DFT results

At the TPSS level, cubic CaAlF6 (Fm-3m) shows a density of states within about 0.2 eV of the Fermi level of 1.419 states/eV per atom.

According to PBEsol, YbLu3Co8 (P-4m2) (remark: doubtful) has a net moment of 0.69 μB/atom.

According to LDA, tetragonal YAu4Ag2 (I4/mmm) has a volume of 18.3 Å³/atom.

At the SG4 level, Ag2ZnAsS4 (I-42m) shows a volume of 21.5 Å³/atom.

At the PBEsol level, cubic AuIn2 (Fm-3m) (ε_biax = -0.5% in the (110) plane) shows a volume of 23.3 Å³/atom. Experimentally, unstrained AuIn2 (Fm-3m) has a volume of 22.91 Å³/atom (diffraction).

According to r2SCAN, orthorhombic In3AlAs3Sb (Pmm2) has an energy of formation of -0.38 eV/atom.

According to SevenNet-l3i5 (machine-learned potential), trigonal Sr3Ti2SnO9 (P-3m1) (remark: without LO-TO splitting) has a top optical phonon of 807 cm-1.

According to PET-OMAD-S (machine-learned potential), YRuIr (Imma) has an energy of formation of -0.53 eV/atom.